Compound  Symmetry  Case  Theory  Remark  Result  observed
As₂GaIn₃N₂  P-4m2, tetragonal  +2% biaxial strain in the (100) plane  DFT-r2SCAN  -  average DOS within approximately ±0.4 eV of the Fermi level 0.148 states/eV per atom  -
spinel CuS₄Ti₂  Fd-3m, cubic  at 1.5 GPa  DFT-PBEsol  -  volume 17.0 Å3/atom  CuS4Ti2 (Fd-3m) at ambient pressure: volume 17.89 Å³/atom (293 K, diffraction)
InSbSe₂Te  -  freestanding sheet  HSE06@PBE  doubtful  electron affinity (EA) 4.68 eV  -
nickel copper oxide NiCu₂O₄  I4₁/a, tetragonal  -  DFT-PBE  -  computed VBM–CBM gap 0.00 eV  -
famatinite-type AsCu₃Se₄  -  +1.5% uniaxial strain along [001]  DFT-PBE  -  computed VBM–CBM gap 0.00 eV  unstrained AsCu3Se4 (I-42m): band gap 0.88 eV (298 K)
thulium cobalt germanide TmCoGe  Pnma, orthorhombic  -  DFT-PBE  -  formation enthalpy -0.68 eV atom⁻¹  -
HfO₄Si  P2₁, monoclinic  -  DFT-PBEsol  -  volume 20.8 Å3/atom  HfO4Si (I41/amd): volume 10.73 Å³/atom (diffraction)
Cu3PSb  P-6m2  at 5 GPa  DFT-PBEsol  -  a-axis length 3.895 Å; lattice constant c 6.663 Å; volumetric mass density 6.512 g/cm³; mean distance to the closest neighbouring atom 2.238 Å; minimum distance from P to its nearest neighbors 2.130 Å; maximum first-shell P–neighbour separation r_max 2.249 Å  -